Computed values

Formula	Symmetry	System	experiment	Theory	Remark	Top optical phonon [cm-1]
Ru2CoAl4	R-3m	-	-	GGA-PBEsol	without LO-TO splitting	351
Zr2TaVGe2	Immm	-	-	MACE-MPA-0 (machine-learned potential)	without LO-TO splitting	272
Ga5N2P3	R3m	-	-	PET-OMat-S (machine-learned potential)	without LO-TO splitting	589
CaSiSe3	Pm-3m	-	-	HSE	without LO-TO splitting	194
NbRuIrCu	Pmmm	-	-	optB88-vdW	without LO-TO splitting	215
CO2 phase I	-	at 1 GPa	CO2 (alpha-CO2 (cubic), Pa-3): highest zone-centre phonon 2344 cm⁻¹ (film, 65 K, infrared transmission spectroscopy)	SevenNet-l3i5+D3(BJ) (machine-learned potential)	without LO-TO splitting	2365
Sn4HfS4Se6	P3m1	-	-	PET-OMat-S+D3(BJ) (machine-learned potential)	without LO-TO splitting	325
YGaCO	R-3m	-	-	SevenNet-0 (machine-learned potential)	without LO-TO splitting	524